Computed values

Li2MgSnSe4 in I-4 by PBEsol (remark: without LO-TO splitting) → top zone-centre optical mode 349 cm^-1
VMoSi₃Ge in Cm, biaxially strained by +3% in the (100) plane by PET-MAD-S 1.6 (machine-learned potential) → E_strained − E_unstrained 27.19 meV atom⁻¹, avg. in-plane stress (+ = tension) 10.63 GPa
ordered In₀.₄Ga₀.₆Sb₀.₆As₀.₄ in R3m by r²SCAN → wavenumber of the lowest-lying optical phonon at the Brillouin zone centre (negative if imaginary) 31.57 cm^-1
Ga₂AlAsSb₂ in I4̄m2, -1% uniaxial deformation along [110] by LDA → mean density of states in a window of roughly ±0.2 eV centred on EF 0.357 states/eV per atom, E_strained − E_unstrained 0.818 meV atom⁻¹, uniaxial stress (tension positive) -1.089 GPa
K₃TaSeTe₃ in R3m, +1.6% uniaxial deformation along [11̄00] by HSE06 → calculated bandgap energy 2.04 eV
Ba₂Bi₂O₂S₃ in C2/m by HSE06 → cell volume per atom 25.0 Å³/atom
ZnGeO3 in Amm2, +1.6% uniaxial strain along [010] by r2SCANh → calculated bandgap energy 3.01 eV
ordered PtSi₀.₂₅Ge₀.₇₅ in Cm by r²SCAN → mean density of states in a window of roughly ±0.2 eV centred on EF 0.332 states/eV per atom
CaZn₂In in Fm3̄m by PBEsol → cell volume per atom 19.7 Å³/atom
LaCo₂Si₂ in Fmmm by SevenNet-0 (machine-learned potential) → cell volume per atom 16.2 Å³/atom [lab value: LaCo2Si2 (I4/mmm): volume 16.27 Å³/atom (diffraction)]
Mo₂SnN in R3m by PBEsol (remark: doubtful: the cell is unstable against strain in DFT) → elastic stiffness coefficient c11 208.2 GPa, elastic stiffness coefficient c12 241.9 GPa, elastic stiffness coefficient c13 128.1 GPa, elastic stiffness coefficient c33 327.3 GPa, elastic stiffness coefficient c44 40.61 GPa
SrAl₂Se₄ in P4/nbm by r²SCAN → static dielectric constant κ 8.8
Y3ScO6 in R-3 by r²SCAN → cell length a 9.444 Å, lattice parameter c 10.96 Å, calculated density 4.800 g/cc, mean nearest-neighbour distance 2.151 Å
VS2IBr in P-1 by DD-PBE0+SOC → calculated direct band gap 1.824 eV
Mg₃Zr₂ in R3̄m, biaxially strained by +2% in the (0001) plane by HSE06 → wavenumber of the lowest-lying optical phonon at the Brillouin zone centre (negative if imaginary) 65.22 cm^-1
ordered In₀.₅Ga₀.₅N in Cm by HSE12s → calculated bandgap energy 1.71 eV [lab value: In0.5Ga0.5N (alloy, wurtzite, P63mc): band gap 1.75 eV (film, 295 K, optical absorption)]
Ru₂Al₃ in I4/mmm by r2SCAN-L → ΔEf -0.72 eV/atom
strontium zinc oxide in Pnma, under 4 GPa by rigid-ion Morse (force field) → wavenumber of the lowest-lying optical phonon at the Brillouin zone centre (negative if imaginary) 33.69 cm^-1
PbMg₄SeTe₄ in I4/mmm by HSE06 → ΔEf -0.89 eV/atom
Cu₃TaS₃Te in R3m by TM → cell volume per atom 21.0 Å³/atom
PtCu₃ in R3̄m, in the unit cell of PtNi₃ by EAM (force field) (remark: without LO-TO splitting) → top zone-centre optical mode 296 cm^-1
Ag₃Al in Pmm2 by PBEsol → cell volume per atom 16.3 Å³/atom
NaFePb₂O₆ in R3 by r²SCAN → ΔEf -1.26 eV/atom
Cs3ScF6 in I4/m by r2SCAN+SOC → ΔEf -3.56 eV/atom
TlSe-type In₀.₅Ga₀.₅Te, under 4 GPa by HISS+SOC → cell volume per atom 27.2 Å³/atom
C11b molybdenum digermanide by MS-B86bl → mean density of states in a window of roughly ±0.2 eV centred on EF 0.184 states/eV per atom, average Fermi velocity 4.080 10⁵ m/s
Zr₄Ta₄CuAu₃ in I4mm by r²SCAN → ΔEf -0.27 eV/atom
IrCuAl2 in Cmme by r2SCAN+SOC → mean density of states in a window of roughly ±0.2 eV centred on EF 0.076 states/eV per atom
ordered Hg₀.₂₅Mg₀.₇₅Te₀.₇₅Se₀.₂₅ in R3m by HSE06 → calculated bandgap energy 1.97 eV
SnSb₂Te₄ in R3̄m, -1% uniaxial deformation along [11̄00] by LC-ωPBE → calculated bandgap energy 3.49 eV
GeSi11C2 in R3m by PBEsol → cell volume per atom 17.3 Å³/atom
CdAg₂SnTe₄ in I4̄2m by LDA (remark: doubtful: it includes the strain energy of another functional's geometry) → ΔEf -0.11 eV/atom